DFT results

formula & symmetry & system & method & result & expt. \\
\hline
F$_3$KO$_4$Ta$_2$ & I4/mmm & - & r2SCAN+rVV10 & density ρ 6.85 g cm⁻³; ΔE vs. competing phases 83 meV per atom; cohesion energy 6.38 eV atom⁻¹ & - \\
Cd$_5$Mg$_3$ & I4/mmm & - & DFT-r2SCAN & magnetization M 0.00 Bohr magnetons per atom & - \\
F$_7$KNiRu & Imma & - & DFT-r2SCAN & average volume per atom 14.6 Å³/atom & - \\
Pt & Fm-3m & no spin & DFT-r2SCAN & average volume per atom 15.3 Å³/atom & Pt (Fm-3m): volume = 15.09 Å³/atom (diffraction) \\
F$_6$Tl$_2$Zr & Fm$\bar{3}$m & - & r2SCAN+rVV10 & magnetization M 0.00 Bohr magnetons per atom & - \\
CuFe2(CN)3 & Cmc21 & - & DFT-r2SCAN & enthalpy of formation 0.42 eV atom⁻¹ & - \\
FeMoO5H & C2/c, monoclinic & - & r2SCAN+U & density ρ 3.78 g cm⁻³; ΔE vs. competing phases 0 meV per atom & - \\
U$_{2}$O$_{2}$Te & #164 & - & DFT-r2SCAN & average volume per atom 20.5 Å³/atom & - \\
OSeSrZn & P6$_3$mc & - & r2SCANh & enthalpy of formation -2.03 eV atom⁻¹ & - \\
C$_4$MoSc$_2$V & P$\bar{6}$m2 & - & DFT-r2SCAN & average volume per atom 10.9 Å³/atom & - \\
rubidium tetrafluoroborate & I4$_1$/amd & - & DFT-r2SCAN & average volume per atom 14.8 Å³/atom & RbBF4 (Pnma): volume = 15.61 Å³/atom (diffraction) \\
AsNaSn & P6$_3$mc & - & DFT-r2SCAN & average volume per atom 30.2 Å³/atom & - \\
Nb5Ga4 & P63/mcm & - & DFT-PBE & B$_0$ 160 GPa & - \\
Ga$_3$Sr & Cmcm & - & r2SCAN+rVV10 & magnetization M 0.00 Bohr magnetons per atom & - \\
FeSc4Al3O12 & P-6m2 & - & DFT-HSE06 & computed E$_{gap}$ 3.40 eV & - \\
Bi$_2$CrCsSb & Pm & - & DFT-r2SCAN & magnetization M 0.00 Bohr magnetons per atom & - \\